orthorhombic Br<sub>13</sub>La<sub>6</sub>Na<sub>5</sub>O<sub>6</sub> (Cmm2)
functional: r²SCAN
heat of formation: -2.53 eV per atom

rhombohedral H<sub>12</sub>Li<sub>5</sub>Pt<sub>2</sub> (R-3m)
functional: PBEsol
density ρ: 4.31 g/cm³
electronic density of states at the Fermi level N(E<sub>F</sub>): 0.09 per eV per atom

orthorhombic Ca<sub>3</sub>Er<sub>4</sub>Po<sub>2</sub>Rh<sub>2</sub> (Imm2)
functional: r²SCAN
heat of formation: -0.82 eV per atom

trigonal Rb<sub>2</sub>WO<sub>4</sub> (dirubidium tungstate) (P-3m1)
functional: PBE
magnetic moment per atom: 0.00 Bohr magnetons per atom

rhombohedral CrFeSb<sub>3</sub>V (R3c)
functional: r²SCAN
shear modulus: 42 GPa
Young modulus: 106 GPa

monoclinic Mn<sub>2</sub>O<sub>4</sub>Y (P2<sub>1</sub>/m)
functional: r²SCAN
density ρ: 5.24 g/cm³
E<sub>hull</sub> (compound itself excluded from the hull): 46 meV/atom
cohesive energy per atom: 5.80 eV per atom
electronic density of states at the Fermi level N(E<sub>F</sub>): 0.19 per eV per atom

AlVO4 (Cmcm), no spin
functional: r²SCAN
B<sub>0</sub>: 122 GPa

LiYF4 (I41/a)
functional: PBE0
computed energy band gap: 11.06 eV
experiment: band gap 10.0 eV (scheelite)

tetragonal As<sub>2</sub>CaRu<sub>2</sub> (I4/mmm)
functional: PBE
density ρ: 7.06 g/cm³
E<sub>hull</sub> (compound itself excluded from the hull): -86 meV/atom
cohesive energy per atom: 4.91 eV per atom
electronic density of states at the Fermi level N(E<sub>F</sub>): 0.30 per eV per atom

tetragonal BeCl<sub>4</sub>Cr (P4<sub>2</sub>/mcm)
functional: r2SCAN+rVV10
density ρ: 2.23 g/cm³
E<sub>hull</sub> (compound itself excluded from the hull): 65 meV/atom
cohesive energy per atom: 3.66 eV per atom

monoclinic AlO<sub>7</sub>ScSi<sub>2</sub> (C2)
functional: r²SCAN
clamped-ion permittivity ε<sub>∞</sub> computed with the r2SCAN functional: 3.18

CuMnGa2O5 (C2/m)
functional: r2SCAN+U
computed E<sub>g</sub> (direct): 0.21 eV

CaO2 (C2/c)
functional: an optimally tuned hybrid
computed energy band gap: 7.14 eV

tetragonal Ba<sub>2</sub>Br<sub>5</sub>Rb (I4/mcm)
functional: r2SCAN+rVV10
magnetic moment per atom: 0.00 Bohr magnetons per atom

monoclinic CuRb<sub>3</sub>S<sub>4</sub>Zr (P2<sub>1</sub>)
functional: r²SCAN
density ρ: 3.24 g/cm³
E<sub>hull</sub> (compound itself excluded from the hull): 39 meV/atom

tetragonal La<sub>3</sub>N<sub>6</sub>Ta<sub>2</sub> (I4/mmm)
functional: r²SCAN
heat of formation: -1.64 eV per atom

Mn2SeS (P-6m2)
functional: HSE06
max. atomic moment: 4.42 μ_B
saturation magnetisation μ_0M_s: 0.00 T
lowest energy among non-FM spin configurations, referenced to FM: -136 meV per magnetic atom

hexagonal Hf<sub>3</sub>N<sub>4</sub> (trihafnium tetranitride) (P6<sub>3</sub>/m)
functional: PBE
density ρ: 8.27 g/cm³
E<sub>hull</sub> (compound itself excluded from the hull): 110 meV/atom
cohesive energy per atom: 7.24 eV per atom
experiment: Hf3N4 (cubic (c-Hf3N4), I-43d): density 13.06 g/cm³

V5IrSi2 (Pm)
functional: r²SCAN
density ρ: 8.17 g/cm³
E<sub>hull</sub> (compound itself excluded from the hull): 7 meV/atom
cohesive energy per atom: 5.62 eV per atom
electronic density of states at the Fermi level N(E<sub>F</sub>): 0.59 per eV per atom

tetragonal Ba<sub>2</sub>N<sub>3</sub>NaZr (P4/nmm)
functional: r²SCAN
heat of formation: -0.91 eV per atom

trigonal Br<sub>6</sub>Mg<sub>2</sub>Zr (P-3m1)
functional: r2SCAN+rVV10
heat of formation: -1.57 eV per atom

TlNiCoSe2 (I-4m2)
functional: r²SCAN
magnetic moment per atom: 0.00 Bohr magnetons per atom

monoclinic Mn<sub>3</sub>O<sub>4</sub>Zn (P2<sub>1</sub>)
functional: r²SCAN
computed E<sub>g</sub> (direct): 0.60 eV

Ba2Pd4GaSn (Pmm2)
functional: PBEsol
magnetic moment per atom: 0.00 Bohr magnetons per atom

orthorhombic CrNaO<sub>6</sub>Ti<sub>2</sub> (Cmmm)
functional: r2SCAN+U
density ρ: 4.02 g/cm³
E<sub>hull</sub> (compound itself excluded from the hull): 195 meV/atom

Cs3As2Br3F6 (P321)
functional: r2SCAN+rVV10
magnetic moment per atom: 0.00 Bohr magnetons per atom

orthorhombic Co<sub>4</sub>NiPt (Amm2)
functional: r²SCAN
max. atomic moment: 2.01 μ_B
saturation magnetisation μ_0M_s: 1.42 T
abs(P(E<sub>F</sub>)): 51 %
lowest energy among non-FM spin configurations, referenced to FM: 130.2 meV per magnetic atom

orthorhombic CoScSi<sub>3</sub> (Cmmm)
functional: PBE
density ρ: 4.09 g/cm³
E<sub>hull</sub> (compound itself excluded from the hull): 9 meV/atom
cohesive energy per atom: 5.17 eV per atom
electronic density of states at the Fermi level N(E<sub>F</sub>): 0.48 per eV per atom

rhombohedral Br<sub>3</sub>IrTe<sub>6</sub> (R-3c), gap: HSE06, wavelength: 589, thickness: 500
functional: HSE06, changed by as much as spin-orbit coupling changes PBE's
computed E<sub>g</sub> (with SOC): 1.37 eV

monoclinic F<sub>6</sub>Fe<sub>2</sub>Li (C2)
functional: r2SCAN+U
mean atomic volume: 11.0 Å³ per atom
experiment: F6Fe2Li (P42nm): volume 11.34 Å³/atom (diffraction)

trigonal HfSe<sub>2</sub> (hafnium(IV) selenide) (P-3m1)
functional: PBE
mean atomic volume: 29.0 Å³ per atom

hexagonal CoGd<sub>3</sub>Rh<sub>2</sub>Sn<sub>3</sub> (P-62m)
functional: r²SCAN
mean atomic volume: 20.8 Å³ per atom